Computed values

formula & symmetry & case & theory & remark & result & expt. \\
\hline
ScHf3 & P63/mmc, no. 194 & - & r2SCAN & - & density of states N(E) averaged over approximately E_F ± 0.2 eV 0.666 states/eV per atom & - \\
ordered W0.5Mo0.5Te2 & Pmmn, no. 59 & -1.5% uniaxial deformation along [001] & HSE06@PBE & - & calculated minimum direct band gap 1.267 eV & - \\
cubic GeTe & Fm-3m & - & HSE06 & doubtful: the step to a band edge, which was taken from another method's bands, may not hold here & calculated minimum direct band gap 0.528 eV & - \\
HfTa & Cmmm & +1.5% shear strain between [001] and [010] & LAK & - & density of states N(E) averaged over approximately E_F ± 0.2 eV 1.547 states/eV per atom; average Fermi velocity 4.030 10⁵ m/s & - \\
HfCoNiSi2 & C2, no. 5 & - & PBEsol & doubtful: it includes the strain energy of another functional's geometry & configurational energy (I-4m2 ordering taken as zero) -9.374 meV per atom & - \\
GeSi2N4 & P21/m & +3% shear strain between [010] and [100] & PBE & - & mean nearest-neighbour distance 1.756 Å; shortest bond length from Ge to its first coordination sphere 1.829 Å; maximum first-shell bond length around germanium 1.865 Å & - \\
ZnMn2Te4 & Fd-3m & - & PBEsol & - & total magnetic moment per atom 1.12 Bohr magnetons per atom & - \\
NaLaZr2O6 & Imm2 & - & r2SCAN & - & calculated E_gap 4.29 eV & - \\
Ba2Lu2Mn4O11 & Cmmm, no. 65 & - & r2SCAN & - & total magnetic moment per atom 0.84 Bohr magnetons per atom & - \\
ferroelectric LN & - & - & HSE06 & - & calculated minimum direct band gap 4.939 eV & smallest direct gap = 4.3 eV (single crystal, 298 K, direct transition) \\
Ga4Al2P5Sb & Cm, no. 8 & - & PBEsol & - & formation enthalpy -0.36 eV per atom & - \\
yttrium hexaboride & Pm-3m, no. 221 & - & PBEsol+SOC & without LO-TO splitting & highest phonon wavenumber at q = 0 (without LO–TO splitting) 1364 cm^-1 & - \\
rhombohedral BTO & R3m, no. 160 & - & optB86b-vdW+U & doubtful & volume per atom 13.1 Å³/atom & volume = 12.84 Å³/atom (diffraction) \\
orthorhombic magnesium silicon nitride & - & - & PBEsol & - & formation enthalpy -1.32 eV per atom & - \\
Cd8S4Se3Te & P3m1, no. 156 & - & Stillinger-Weber (force field) & - & bulk modulus K 56 GPa & - \\
InCu7O4 & C2/m & +2.25% biaxial strain in the (001) plane & PBEsol & - & volume per atom 14.0 Å³/atom & - \\